{"formula": "BeCdZnTe3", "sg": "P3m1", "xc": "r²SCAN", "V/N [Å³/atom]": 29}
{"formula": "Y2Si", "sg": "R-3m", "xc": "PET-OMat-S (machine-learned potential)", "V/N [Å³/atom]": 30}
{"formula": "NaCl-type SrTe", "xc": "PBEsol", "V/N [Å³/atom]": 36}
{"formula": "KI", "sg": "Fm-3m", "xc": "PBE", "V/N [Å³/atom]": 46, "lab value": "volume 44.09 Å³/atom (diffraction)"}
{"formula": "orthorhombic WNbCSi", "sg": "#25", "xc": "PBEsol", "V/N [Å³/atom]": 13}
{"formula": "tiemannite (HgSe)", "xc": "PET-OMAD-S (machine-learned potential)", "V/N [Å³/atom]": 29, "lab value": "volume 28.15 Å³/atom (diffraction)"}
{"formula": "tetragonal TiCuAl2", "sg": "#123", "xc": "r²SCAN", "V/N [Å³/atom]": 14}
{"formula": "antiperovskite Ca3NBi", "sg": "#221", "xc": "LDA", "V/N [Å³/atom]": 22, "lab value": "volume 23.36 Å³/atom (diffraction)"}